Simulation summary

Crystal  Symmetry  Case  Functional  Remark  Result  experimental value
Pd2CuAl3  P-3m1  -  DFT (PBEsol)  without LO-TO splitting  highest Γ-point phonon frequency 296 cm⁻¹  -
SrCuSn2Si  I4mm, tetragonal  -  HSE12s  -  frequency of the lowest Γ-point optical mode (negative values denote imaginary frequencies) 83.33 cm⁻¹  -
Mg2CdZnTe4  P-42m, tetragonal  -  r²SCAN+D3(BJ)-ATM  without LO-TO splitting  highest Γ-point phonon frequency 268 cm⁻¹  -
MoNi4  I4/m  +3% biaxial strain in the (001) plane  HSE06 hybrid DFT  -  mean atomic volume 11.5 Å³ per atom  unstrained MoNi4 (I4/m): volume 11.66 Å³/atom (diffraction)
CuNiO2  C2/m, monoclinic  biaxially strained by +1% in the (001) plane  r²SCAN+SOC  doubtful  net magnetization 0.25 μ_B/atom  -
GeSiC2  P-6m2  -  r²SCAN+D3(BJ)  without LO-TO splitting  highest Γ-point phonon frequency 939 cm⁻¹  -
SrCaAg2Au2Si4  C222, orthorhombic  -  DFT (PBEsol)  -  compression modulus 96 GPa  -
SnZrI6  R-3, rhombohedral  -  evGW0@r²SCAN  -  computed smallest direct gap 2.488 eV  -
LuScZnIn  I4/mmm, tetragonal  biaxially strained by +3% in the (110) plane  DFT (PBEsol)  without LO-TO splitting  highest Γ-point phonon frequency 206 cm⁻¹  -
MgSnCl6  R-3, rhombohedral  -  MACE-MPA-0 (machine-learned potential)  -  frequency of the lowest Γ-point optical mode (negative values denote imaginary frequencies) 83.62 cm⁻¹  -
MgTiCu2Ga2  P-3m1, trigonal  fixed MgScCu2Ga2 cell  DFT (PBEsol)  -  phonon-limited basal-plane resistivity at room temperature 14.71 μΩ-cm; 300 K lattice-scattering resistivity along c 14.67 μΩ-cm; λe-ph 0.240; electronic mean free path ℓ at room temperature 10.05 nm  -
IrPtCu2Al4  P3m1  -  HSE06 hybrid DFT  -  mean atomic volume 14.7 Å³ per atom  -
Mo3WN2  Pmm2, orthorhombic  -  PET-OMat-S (machine-learned potential)  without LO-TO splitting  highest Γ-point phonon frequency 568 cm⁻¹  -
Hg2Zn3Se5  R3m, rhombohedral  -  DFT (PBEsol)  -  mean atomic volume 24.8 Å³ per atom  -
AuS2Br  C222_1, orthorhombic  -  HSE06+D3  -  computed smallest direct gap 1.677 eV  -
YNaSSe  Cmmm  -  DFT (PBEsol)  -  static εr 27.6  -
CoPdAs  F-43m, cubic  -  r2SCAN meta-GGA  doubtful: a missing or small moment may come from starting with too little spin, or none  ρ 9.015 g/cc; average nearest-neighbor distance 2.431 angstrom; cell parameter a 5.615 angstrom; Co-site bond length averaged over the 4 nearest neighbours 2.431 angstrom  -
greenockite (cadmium sulphide)  -  -2% strain applied along the [11-20] axis  RS-DDH  -  computed smallest direct gap 2.222 eV  unstrained CdS (P63mc): band gap 2.4 eV (bulk)
Sc5GaN6  P2/m  -  MACE-MPA-0 (machine-learned potential)  -  compression modulus 196 GPa  -
In3Al2P2As3  Imm2, orthorhombic  -  DFT (PBEsol)  -  longitudinal wave speed cL in a polycrystal 4.923 km/s; isotropic aggregate VS 2.695 km/s; ΘD (elastic) 306.7 K  -
Ga3BP4  Amm2, orthorhombic  -  PET-OMat-S (machine-learned potential)  -  ΘD (elastic) 476.3 K  -
La3CoSb  Pm-3m, cubic  -  HISS  -  computed Eg 0.00 eV  -
Sr2Fe2OSe2F2  I4/mmm, tetragonal  P = 12 GPa  PET-OMat-S (machine-learned potential)  -  mean atomic volume 15.6 Å³ per atom  -
PtPdAgMg  Pmmm  -  r2SCAN meta-GGA  -  ρ(300 K) 4.5 μΩ-cm  -
K2MgBrClI2  Immm  -  DFT-LDA  -  frequency of the lowest Γ-point optical mode (negative values denote imaginary frequencies) 37.99 cm⁻¹; relative permittivity εr (electronic contribution, averaged over directions) 3.418; long-wavelength refractive index n∞ averaged over polarisation directions 1.849  -
Zr2Rh6B  Fm-3m, cubic  -  DFT (PBEsol)  -  compression modulus 245 GPa  -
Ga2AlInP4  Amm2, orthorhombic  -  r2SCAN meta-GGA  -  mean atomic volume 21.6 Å³ per atom  -
GaAl2As3  I-4m2, tetragonal  P = 1 GPa  r2SCAN meta-GGA  without LO-TO splitting  highest Γ-point phonon frequency 399 cm⁻¹  -
MgHgZn2Te2Se2  C2, monoclinic  -  r2SCAN meta-GGA  -  mean atomic volume 28.2 Å³ per atom  -
Ti3Cu  P4/mmm, tetragonal  -  r2SCAN meta-GGA  without LO-TO splitting  highest Γ-point phonon frequency 268 cm⁻¹  -
CuAgGa4As2Te4  C222  -  DFT (PBEsol)  -  mean atomic volume 26.4 Å³ per atom  -
Mg2STe  I-42d  -  r2SCAN meta-GGA  -  elastic constant C33 60.69 GPa; elastic constant C44 25.77 GPa; isotropic Poisson ratio (VRH) 0.340; longitudinal wave speed cL in a polycrystal 4.760 km/s; isotropic aggregate VS 2.344 km/s; ΘD (elastic) 259.4 K  -